{"compound": "TaRuIrCo", "space_group": "Pmmm", "system": "-1.6% uniaxial strain along [100]", "method": "MS2", "calculated band gap [eV]": 0.00}
{"compound": "pyrochlore Cd2Ta2O7", "method": "DFT-PBE", "calculated band gap [eV]": 2.16, "expt.": "band gap = 3.35 eV"}
{"compound": "KLi6BiO6", "space_group": "R-3m, No. 166", "method": "PBE0@PBE", "calculated band gap [eV]": 3.70}
{"compound": "Ni", "space_group": "Fm-3m", "system": "-0.5% biaxial strain in the (111) plane", "method": "DFT-PBEsol", "calculated band gap [eV]": 0.00, "expt.": "unstrained Ni (Fm-3m): band gap = 0 eV (a metal, no gap)"}
{"compound": "SnZrSe4", "space_group": "I-4, No. 82", "method": "HSE06@PBE", "calculated band gap [eV]": 1.89}
{"compound": "ordered W0.5Mo0.5S2", "space_group": "P-6m2, No. 187", "system": "pressure: 1.5 GPa", "method": "hybrid DFT (HSE06)", "calculated band gap [eV]": 1.24, "expt.": "W0.5Mo0.5S2 (alloy, P63/mmc) at ambient pressure: band gap = 1.4 eV (photoluminescence at ambient conditions)"}
{"compound": "ScYAl2N4", "space_group": "P-42m, No. 111", "method": "rVV10", "calculated band gap [eV]": 1.81}
{"compound": "GeSe2", "system": "two-dimensional crystal, in-plane ε_xx = ε_yy = +1.6%", "method": "revTPSS", "remark": "doubtful: the gap is so narrow that the bands may be crossed or inverted", "calculated band gap [eV]": 0.04}
{"compound": "vacancy-ordered double perovskite Cs2TeBr6", "space_group": "Fm-3m", "method": "GLLB-SC", "calculated band gap [eV]": 3.14, "expt.": "optical gap = 2.68 eV (powder, UV-visible absorption)"}
{"compound": "Y2Sc2InN5", "space_group": "I4/mmm, No. 139", "method": "mBJ", "calculated band gap [eV]": 1.30}
{"compound": "SnTeO4", "space_group": "Cmmm, No. 65", "method": "GW (G0W0@PBE)", "calculated band gap [eV]": 1.31}
{"compound": "nitratine (NaNO3)", "space_group": "R-3c", "method": "DFT-PBE", "calculated band gap [eV]": 2.98}